Computed values

When Hf3N4 (I-43d) is measured, the band gap is 1.8 eV (at an unstated temperature, by x-ray absorption and emission). When Th3P4-type Hf3N4 is calculated with WC, the calculated widest gap near the Fermi level is 1.016 eV and the calculated gap between filled and empty levels is 1.016 eV.